Ti3CAs (space group Cmcm) / r2SCAN meta-GGA / V/N: 13.7 Å3/atom
CaSnGe2O6 (space group C2/c) / r2SCAN meta-GGA / V/N: 14.3 Å3/atom
CaUV2O9 (space group Pmn21) / r2SCAN meta-GGA / V/N: 15.8 Å3/atom
TiZnAl (space group Imma) / r2SCAN meta-GGA / V/N: 15.2 Å3/atom
Mg2NiIn2 (space group I41/amd) / r2SCAN meta-GGA / V/N: 20.4 Å3/atom
CrPd8 (space group I4/mmm) / r2SCAN meta-GGA / V/N: 14.8 Å3/atom
Y5Sc2 (space group C2/c) / r2SCAN meta-GGA / V/N: 31.1 Å3/atom
Ti4VO8 (space group P1) / r2SCAN+U / V/N: 11.5 Å3/atom
C24H32N2NiO10 (space group P-1) / r2SCAN+rVV10 / V/N: 8.7 Å3/atom
Tl5LaBr8 (space group I-4) / r2SCAN+rVV10 / V/N: 32.2 Å3/atom
PtGaSb (space group F-43m) / r2SCAN meta-GGA / V/N: 20.4 Å3/atom
La5Rh2Pd2 (space group Cmce) / r2SCAN meta-GGA / V/N: 26.0 Å3/atom
La6NiAu2 (space group P21/c) / r2SCAN meta-GGA / V/N: 31.6 Å3/atom
Hf2ZrZn (space group P4mm) / r2SCAN meta-GGA / V/N: 20.5 Å3/atom
K4Ti2(O2)2F8·H2O (space group C2/c) / r2SCAN meta-GGA / V/N: 14.5 Å3/atom [experiment: volume = 14.40 Å³/atom (diffraction)]
Sc2RuSn (space group P4/mmm) / r2SCAN meta-GGA / V/N: 19.7 Å3/atom
LaAuZn2Si (space group Imm2) / r2SCAN meta-GGA / V/N: 19.4 Å3/atom
Ag5TeO4 (space group C2/m) / r2SCAN meta-GGA / V/N: 14.7 Å3/atom
K2Li2UTe4 (space group C2/m) / r2SCAN+rVV10 / V/N: 31.8 Å3/atom
Tl2NiMn2O6 (space group R-3) / r2SCAN+U+rVV10 / V/N: 14.6 Å3/atom
Pb6PoS5 (space group C2/m) / r2SCAN+rVV10 / V/N: 27.9 Å3/atom
W4Mo4Cr (space group Fmmm) / r2SCAN meta-GGA / V/N: 15.4 Å3/atom
Ta2Ru3Ge (space group P4/mmm) / r2SCAN meta-GGA / V/N: 15.0 Å3/atom
Sc2SbP (space group R-3m) / r2SCAN meta-GGA / V/N: 21.9 Å3/atom